Computed values

Ti6Ni16Ge7 (space group Fm-3m), +1.2% biaxial strain in the (110) plane / DFT (PBEsol) / mass density: 7.972 g cm⁻³ / mean distance to the closest neighbouring atom: 2.379 Å / shortest Ti–neighbor distance in the first coordination shell: 2.637 Å / first-shell Ti bond distance (max.): 3.399 Å / perpendicular strain ε_⊥ along the (110) normal: -1.020 %
CuDyEuS₃ (space group Pnma) / PBE+U / V/N: 22 Å^3/atom
SnGeSi₂O₈ (space group Pm), +2.4% strain along [001], no Poisson relaxation / r2SCAN meta-GGA / electron effective mass: 0.34 m0
NaGe₃P₃ (space group Pmc2₁) / PET-OMat-S+D3(BJ) (machine-learned potential) / V/N: 22 Å^3/atom; vs lab value: volume 22.51 Å³/atom (93 K, diffraction)
α-MnS, keeping the CdS lattice / HSE03 / net magnetization: 2.5 μB per atom
AlW₃C₂ (space group P6₃/mmc), under uniaxial strain of -0.8% in the [0001] direction / PET-OMAD-S (machine-learned potential) / V/N: 12 Å^3/atom
Sc₂CdSe₄, isolated sheet, keeping the MgSc₂Se₄ lattice / HSE06 hybrid DFT / IP: 5.8 eV
NiCo₃Si₈ (space group Cmmm), under uniaxial strain of +4.5% in the [100] direction / LAK / density of electronic states g(E) within roughly 0.4 eV on either side of the Fermi level: 0.258 states/eV per atom
Ru3Co6Ag5 (space group P3m1) / SevenNet-0 (machine-learned potential) / bulk modulus B: 144 GPa
SnTiS4 (space group P-4m2) / r2SCAN meta-GGA / density of electronic states g(E) within roughly 0.2 eV on either side of the Fermi level: 0.047 states/eV per atom
Al₂PAs (space group R3m) / DFT (PBEsol) / a-axis length: 3.942 Å / c lattice constant: 19.32 Å / mass density: 3.064 g cm⁻³ / mean distance to the closest neighbouring atom: 2.393 Å / shortest As–neighbor distance in the first coordination shell: 2.433 Å / first-shell As bond distance (max.): 2.456 Å
Nb₃TaC₄ (space group C2/m), at 3 gigapascals / r2SCAN meta-GGA / density of electronic states g(E) within roughly 0.2 eV on either side of the Fermi level: 0.344 states/eV per atom
IrCdSr₃O₆ (space group R3̄c) / MACE-MPA-0 (machine-learned potential) / V/N: 15 Å^3/atom
GeO, isolated sheet / DFT (PBEsol) / IP: 5.6 eV
CuSbTe₂ (space group R3m), at 4 gigapascals / DFT-LDA / V/N: 23 Å^3/atom
AgAlTe2 (space group I-42d), +0.75% biaxial strain in the (001) plane / DFT (PBE) (remark: without LO-TO splitting) / highest optical phonon frequency at Γ: 299 cm-1